Calculated properties

Ca5As3H (space group P63/mcm) (+2% (0001) biaxial strain) was studied in PBEsol, where its lattice constant a equals 8.559 Å, its lattice constant c equals 6.462 Å, its density equals 3.452 g/cm³, its mean distance to the nearest neighbour equals 2.846 Å, its shortest distance from Ca to its first shell of neighbours equals 2.663 Å and its longest distance from Ca to its first shell of neighbours equals 3.659 Å.
Ni3Ga2Sb2 (space group C2/m) (uniaxial strain ε = +3% along [100]) was studied in PET-OMat-S (machine-learned potential), where its energy relative to the unstrained cell equals 5.883 meV/atom and its uniaxial stress, positive in tension equals 3.672 GPa.
Al2GaBAs4 (space group P-42m) was studied in r²SCAN+rVV10, where its calculated band gap equals 0.7 eV.
Y2Ga3N5 (space group I4/mmm) was studied in r2SCAN, where its lowest optical phonon at the zone centre (negative if imaginary) equals -304.6 cm⁻¹.
simple cubic germanium (space group Pm-3m) was studied in PET-MAD-S 1.6 (machine-learned potential), where its bulk modulus equals 71 GPa. In experiments on Ge (4-coordinated, Fd-3m), the bulk modulus is 75 GPa.
GaAlO3 (space group R-3) was studied in HSE06, where its calculated band gap equals 5.9 eV. Experimentally, GaAlO3 (alloy, R-3c) has a band gap of 6.45 eV (film, XPS energy-loss onset).
Within PBE, MgNb3 (space group Fm-3m) (remark: doubtful: it includes the strain energy of another functional's geometry) is found to have an energy relative to the Pm-3n structure of 16.79 meV/atom.
CsCl-type rubidium iodide (under biaxial strain of +2% in the (001) plane, other dimensions fixed) was studied in PBEsol, where its mean distance to the nearest neighbour equals 3.820 Å, its shortest distance from Rb to its first shell of neighbours equals 3.820 Å and its longest distance from Rb to its first shell of neighbours equals 3.820 Å.
Within optB88-vdW, a sheet of PbCl2 is found to have a calculated band gap of 3.1 eV.
ZrMoN2 (space group P-6m2) (+3% biaxial strain in the (0001) plane, other dimensions held) was studied in PBE, where its density of states within about 0.2 eV of the Fermi level equals 0.259 states/eV per atom, its mean Fermi velocity equals 2.168 10⁵ m/s, its energy relative to the unstrained cell equals 37.65 meV/atom and its mean in-plane stress, positive in tension equals 16.69 GPa.
Within PBE+D3(BJ), gray As (space group R-3m) (+2.4% uniaxial strain along [1-100]) (remark: without LO-TO splitting) is found to have a highest zone-center phonon of 235 cm-1. As measured, unstrained As (A7, R-3m) has a highest zone-centre phonon of 257 cm⁻¹ (A1g mode, approximate, Raman spectroscopy).
Fe5Zn3Cr4O16 (space group C222) was studied in PBE+U, where its volume equals 11 Å³/atom.